Simulation summary

crystal	symmetry	case	experimental value	method	remark	result
Pt7Al	Fm-3m	4 GPa	-	HSE06	doubtful	average DOS within approximately ±0.2 eV of the Fermi level 0.847 states/eV per atom
Rb2GeH5F	I4mm	at the lattice parameters of Rb2SiH5F	-	DD-r²SCANH	-	calculated lowest direct band-gap energy E_dir 4.822 eV
WTaPd4	P4/mmm	-	-	WC	-	average DOS within approximately ±0.2 eV of the Fermi level 0.748 states/eV per atom
ZrV3S5Te3	P3m1	-	-	LDA	-	average DOS within approximately ±0.4 eV of the Fermi level 0.716 states/eV per atom; spin polarization around the Fermi energy -13.63 %; maximum site-projected spin moment 0.742 μ_B
AgScSe2	P3m1	at the lattice parameters of AgAlSe2	-	MVS	-	calculated E_gap 1.15 eV
ScYAl2O6	P-3m1	-	-	PBEsol	-	static k value 17.1
Zr2WSi2	P4/mbm	-	-	TM	-	cell volume per atom 16.8 Å³/atom
SrPb2SnTe3S	Pm	+2% uniaxial strain along [100], other dimensions held	-	LAK	-	directionally averaged hole effective mass (harmonic mean) 0.162 m_0
Cd7Cu	Cmmm	-	-	HSE06	-	average DOS within approximately ±0.2 eV of the Fermi level 0.267 states/eV per atom
W2Ru2Cu3Ni	Cmmm	-	-	HSE06	-	calculated E_gap 0.00 eV
W2Re3S6Se4	Cm	8 GPa	-	LDA	-	average DOS within approximately ±0.4 eV of the Fermi level 0.303 states/eV per atom
MnCo3	P-6m2	-	Co0.75Mn0.25 (alloy, Fm-3m): saturation moment per atom 0.5 μB (magnetisation)	HSE06	-	magnetization M 2.15 μB/atom
Ca2BiI	R-3m	at the lattice parameters of Sr2BiI	-	LDA	-	Debye temperature derived from elastic moduli 150.5 K
Au4AgCuAl2	R-3m	+4.5% [11-20]/[1-100] shear strain	-	LDA	-	calculated E_gap 0.00 eV
TiNi3	P63/mmc	-	-	OFR2	doubtful: it includes the strain energy of another functional's geometry	relative total energy (I4/mmm phase taken as zero) -48.85 meV atom⁻¹
TmInTe2	R-3m	-	-	PBEsol	-	magnetization M 0.36 μB/atom
WPt2Co	Cmcm	-	-	MS1	doubtful: it includes the strain energy of another functional's geometry	E_form -0.26 eV/atom
Rb3Cs3Cd6AsP5	P31m	-0.75% uniaxial strain parallel to [1-100]	-	r2SCAN	-	calculated E_gap 0.54 eV
alpha′-Ag3In	Pm-3m	+2.4% uniaxial strain along [110]	unstrained Ag3In (Pm-3m): volume 17.79 Å³/atom (diffraction)	r2SCAN	-	cell volume per atom 18.5 Å³/atom
Ca4As2ClI	R-3m	ordering with R-3m symmetry, 40% of pairs unlike	-	HSE06	-	calculated E_gap 2.22 eV
Cu3AgO4	Cmmm	-	-	HSE06	doubtful: it includes the strain energy of another functional's geometry	energy relative to the Fmmm ordering 44.26 meV atom⁻¹
Mg3Ga2P4	C2/c	6 GPa	-	GLLB-SC	-	me* 0.36 m_0
BaTeF6	C2	-	-	PBEsol	-	mass per unit volume 4.688 g/cm^3; lattice parameter a 7.090 Å; unit cell dimension b 6.471 Å; c lattice constant 6.214 Å; lattice angle β of the conventional cell 109.7 °
BiSbTe3	-	two-dimensional structure, uniaxial strain of +4% parallel to the shortest primitive vector	-	HSEsol	-	calculated lowest direct band-gap energy E_dir 1.160 eV